Calculated properties

## AlB2-type uranium diboride
revPBE results
formation energy: -0.59 eV/atom
experimental value: formation enthalpy -164.5 kJ/mol (298 K)

## chalcopyrite-type zinc germanium diphosphide
revPBE+D3, under hydrostatic pressure results
bulk modulus: 86 GPa
experimental value: bulk modulus 79 GPa (energy-dispersive x-ray diffraction in a diamond anvil cell)

## K3NaSn3Se8 [P4/nbm], on the r2SCAN+rVV10 structure
HISS results
calculated least direct gap: 2.77 eV

## LuMnO3 [P63cm]
rev-vdW-DF2 results
isotropic shear modulus: 74.6 GPa
isotropic Young's modulus: 195 GPa
isotropic Poisson's ratio: 0.306
elastic constant C11: 225 GPa
elastic constant C12: 115 GPa
elastic constant C13: 128 GPa

## cubic Ni2SiO4 (dinickel orthosilicate) [Fd-3m, no. 227]
PBE+D3 results
remark: D3 may have made this false
volume: 9.4 Å³/atom
experimental value: volume 9.30 Å³/atom (293 K, diffraction)

## A15 Ti3Ir [Pm-3n, no. 223]
HSEsol results
magnetic moment: 0.33 μB/atom

## Mn4Nb2O9 [P-3c1]
r2SCAN0 results
spin moment of Mn: 4.26 μB
experimental value: ordered moment 5 μB (for Mn, approximate, neutron diffraction)

## CsCl-type caesium auride, r²SCAN-relaxed geometry
G₀W₀@r2SCAN results
calculated band gap: 2.43 eV
experimental value: optical gap 2.6 eV (CsCl type, 298 K)

## alpha-lithium iridate
vdW-DF2 results
magnetic moment: 0.00 μB/atom

## HgTe [F-43m]
optB88-vdW results
TO phonon at Γ: 99.5 cm⁻¹
experimental value: zone-centre TO phonon 118 cm⁻¹ (300 K)

## layered LiCoO2 [R-3m]
HSE06 results
remark: the highest polar mode's
TO phonon at Γ: 632 cm⁻¹

## hexagonal Hg3AsS4Cl [P63mc, no. 186]
r2SCANh results
calculated least direct gap: 2.72 eV

## orthorhombic BaHo2ZnO5 [Pnma, no. 62]
HSE06 results
formation energy: -3.01 eV/atom

## hexagonal BaTiSi3O9 [P-6c2, no. 188]
PBEsol results
volume: 13.3 Å³/atom
experimental value: volume 13.31 Å³/atom (diffraction)

## antifluorite Mg2Ge [Fm-3m]
r2SCAN results
volume: 21.5 Å³/atom

## Zr2Ga [I4/mcm]
revPBE+D3 results
formation energy: -0.52 eV/atom
experimental value: formation enthalpy -160 kJ/mol, or -0.553 eV per atom (give or take 0.022, by direct synthesis calorimetry)

## epsilon-iron monosilicide
LDA results
formation energy: -0.63 eV/atom
experimental value: formation enthalpy -78 kJ/mol

## cotunnite (PbCl2) [Pnma], on the r2SCAN+rVV10 structure
QSGW with the vertex results
calculated band gap: 6.05 eV
experimental value: band gap 4.86 eV (orthorhombic, 5 K, from n=1 and n=2 excitons, assumed hydrogenic, exciton series)

## BaV2O6·H2O [P212121]
vdW-DF-cx results
lattice constant a: 7.340 Å
lattice constant b: 8.970 Å
lattice constant c: 9.778 Å

## cubic boron nitride
r2SCAN results
cohesive energy: 6.81 eV per atom
experimental value: cohesive energy 6.7 eV per atom (zincblende)

## diamond-cubic germanium
rev-vdW-DF2 results
bulk modulus: 61 GPa
experimental value: bulk modulus 75.8 GPa (diamond cubic)

## tetragonal Tl2TeBr6 [P4/mnc, no. 128]
rVV10 results
formation energy: -0.61 eV/atom

## perovskite potassium trifluorocobaltate(II) [Pm-3m, no. 221], lattice parameters and atomic positions from r2SCAN+U
r2SCAN+U with independent particles and r2SCAN+U's gap, at long wavelengths results
refractive index: 1.54
birefringence: 0.00216
experimental value: refractive index 1.475 (at 589 nm)

## Na2SrGeS4 [R3c]
vdW-DF-cx results
lattice constant a: 23.540 Å
lattice constant c: 6.926 Å
experimental value: a = 23.543, c = 6.946 Å (296 K, diffraction)

## FeSi-type PdGa
MS2 results
longitudinal speed of sound: 4.88 km/s
transverse speed of sound: 2.47 km/s
Debye temperature: 338 K

## monoclinic CeWO4Cl [Pc, no. 7]
r2SCAN+U results
volume: 15.9 Å³/atom
experimental value: volume 15.78 Å³/atom (298 K, diffraction)

## monoclinic Sn2P2Se6 (tin hexaselenohypodiphosphate) [P21/c, no. 14], structure from r2SCAN with the rVV10 vdW correction
QSGW results
calculated least direct gap: 2.38 eV
experimental value: band gap 1.73 eV (single crystal)

## orthorhombic LaAu [Pnma, no. 62], r²SCAN-relaxed geometry
RPA results
formation energy: -0.76 eV/atom

## rhombohedral Ce15B8N25 [R-3c, no. 167]
r2SCANh results
volume: 12.7 Å³/atom
experimental value: volume 13.38 Å³/atom (diffraction)

## monoclinic BaSm2Ti4O12 [Pm, no. 6]
LDA results
remark: of the electrons alone, at long wavelengths
refractive index: 2.48
birefringence: 0.0698

## SmRh2 [Fd-3m]
LDA results
lattice constant a: 7.434 Å
experimental value: a = 7.492 Å (MgCu2 type, Rh-rich)

## KCN [Pmmn]
optB86b-vdW results
lattice constant a: 4.142 Å
lattice constant b: 6.043 Å
lattice constant c: 5.300 Å
experimental value: a = 4.187 Å (45 K, time-of-flight neutron powder diffraction, on the paper's own axes)